tetragonal TiTaIr$_{2}$ (P4/mmm); DFT-PBEsol (remark: without LO-TO splitting); maximum zone-center phonon frequency (no LO-TO splitting): 287 1/cm
B2 MgAg (Pm-3m), at 5 GPa; EAM (force field) (remark: without LO-TO splitting); maximum zone-center phonon frequency (no LO-TO splitting): 264 1/cm
cubic AuGa$_{2}$ (Fm-3m); PBE+D3 (remark: without LO-TO splitting); maximum zone-center phonon frequency (no LO-TO splitting): 153 1/cm
tetragonal TiTaC$_{2}$ (P4/mmm); DFT-PBEsol (remark: without LO-TO splitting); maximum zone-center phonon frequency (no LO-TO splitting): 647 1/cm
B3 BeTe, +3.6% biaxial strain in the (110) plane; DFT-PBEsol (remark: without LO-TO splitting); maximum zone-center phonon frequency (no LO-TO splitting): 454 1/cm [lab value: BeTe (F-43m): highest zone-centre phonon = 461 cm⁻¹ (film, Raman scattering)]
cubic LiH (Fm-3m), at 20 GPa; PET-OMAD-S (machine-learned potential) (remark: without LO-TO splitting); maximum zone-center phonon frequency (no LO-TO splitting): 936 1/cm [lab value: LiH (Fm-3m) at ambient pressure: highest zone-centre phonon = 592 cm⁻¹ (zone-centre TO phonon)]
rock-salt NaF; PET-OMAD-S (machine-learned potential) (remark: without LO-TO splitting); maximum zone-center phonon frequency (no LO-TO splitting): 236 1/cm [lab value: highest zone-centre phonon = 250.5 cm⁻¹]
PtAgCu2 (I-4m2); MACE-MPA-0 (machine-learned potential) (remark: without LO-TO splitting); maximum zone-center phonon frequency (no LO-TO splitting): 192 1/cm
1T-SnSSe, +1% biaxial strain in the (0001) plane; DFT (LDA) (remark: without LO-TO splitting); maximum zone-center phonon frequency (no LO-TO splitting): 299 1/cm
tetragonal HfSiS (P4/nmm); DFT-PBEsol (remark: without LO-TO splitting); maximum zone-center phonon frequency (no LO-TO splitting): 380 1/cm
orthorhombic Al$_{3}$P$_{2}$As (Imm2); DFT-PBEsol (remark: without LO-TO splitting); maximum zone-center phonon frequency (no LO-TO splitting): 431 1/cm
rhombohedral ordered Ga$_{0.5}$Al$_{0.5}$N (R-3m); DFT-PBEsol (remark: without LO-TO splitting); maximum zone-center phonon frequency (no LO-TO splitting): 683 1/cm
B2 RuAl (Pm-3m); DFT-r2SCAN (remark: without LO-TO splitting); maximum zone-center phonon frequency (no LO-TO splitting): 323 1/cm
rock-salt YS (Fm-3m); PET-OMAD-S (machine-learned potential) (remark: without LO-TO splitting); maximum zone-center phonon frequency (no LO-TO splitting): 295 1/cm
trigonal BaAg$_{2}$S$_{2}$ (P-3m1); DFT-PBEsol (remark: without LO-TO splitting); maximum zone-center phonon frequency (no LO-TO splitting): 258 1/cm
Mg2PI (R-3m); DFT-PBEsol (remark: without LO-TO splitting); maximum zone-center phonon frequency (no LO-TO splitting): 304 1/cm
NiSn2 (P-3m1); DFT-PBE (remark: without LO-TO splitting); maximum zone-center phonon frequency (no LO-TO splitting): 180 1/cm
rhombohedral RuAg (R-3m); DFT-PBEsol (remark: without LO-TO splitting); maximum zone-center phonon frequency (no LO-TO splitting): 229 1/cm
orthorhombic TaW$_{3}$ (Cmmm); DFT-r2SCAN (remark: without LO-TO splitting); maximum zone-center phonon frequency (no LO-TO splitting): 212 1/cm
WVN2 (P-6m2); DFT-r2SCAN (remark: without LO-TO splitting); maximum zone-center phonon frequency (no LO-TO splitting): 633 1/cm
epsilon-TiH2 (I4/mmm); PET-OMAD-S (machine-learned potential) (remark: without LO-TO splitting); maximum zone-center phonon frequency (no LO-TO splitting): 1348 1/cm
rhombohedral ordered Ga$_{0.25}$In$_{0.75}$N (R-3m); DFT-PBEsol (remark: without LO-TO splitting); maximum zone-center phonon frequency (no LO-TO splitting): 561 1/cm
HfZrCO (P4/mmm); DFT-PBEsol (remark: without LO-TO splitting); maximum zone-center phonon frequency (no LO-TO splitting): 550 1/cm
α-Pt$_{2}$Si, at 3 GPa; SevenNet-l3i5 (machine-learned potential) (remark: doubtful: this method may have relaxed the cell to another structure than the given one; without LO-TO splitting); maximum zone-center phonon frequency (no LO-TO splitting): 292 1/cm
hcp Mg (P63/mmc), +1% biaxial strain in the (0001) plane; EAM (force field) (remark: without LO-TO splitting); maximum zone-center phonon frequency (no LO-TO splitting): 255 1/cm [lab value: unstrained Mg (hcp, P63/mmc): highest zone-centre phonon = 7.23 THz (290 K, Γ3+ mode, from force-constant fit to measured phonon data)]
tetragonal NaMgAs (P4/nmm); DFT-PBEsol (remark: without LO-TO splitting); maximum zone-center phonon frequency (no LO-TO splitting): 309 1/cm
tetragonal GaBP$_{2}$ (P-4m2); PET-OMAD-S (machine-learned potential) (remark: without LO-TO splitting); maximum zone-center phonon frequency (no LO-TO splitting): 663 1/cm
hexagonal HfV$_{2}$NbN$_{4}$ (P-6m2); PET-OMAD-S (machine-learned potential) (remark: without LO-TO splitting); maximum zone-center phonon frequency (no LO-TO splitting): 697 1/cm
dolomite-type MgB$_{2}$SnO$_{6}$; DFT-PBEsol (remark: without LO-TO splitting); maximum zone-center phonon frequency (no LO-TO splitting): 1229 1/cm
KBi2 (Fd-3m); DFT-PBEsol (remark: without LO-TO splitting); maximum zone-center phonon frequency (no LO-TO splitting): 103 1/cm
rhombohedral BaHgO$_{2}$ (R-3m); DFT-PBEsol (remark: without LO-TO splitting); maximum zone-center phonon frequency (no LO-TO splitting): 642 1/cm
hexagonal CdPd (P-6m2); PET-OMat-S (machine-learned potential) (remark: without LO-TO splitting); maximum zone-center phonon frequency (no LO-TO splitting): 189 1/cm